Simulation summary

## RuAl2 (space group Fddd), at 2 GPa
HSE06@PBE results
calculated VBM–CBM gap: 0.53 eV
lab value: RuAl2 (Fddd) at ambient pressure: band gap = 0.3 eV (polycrystal, 95% dense, Arrhenius fit of resistivity above 500 K)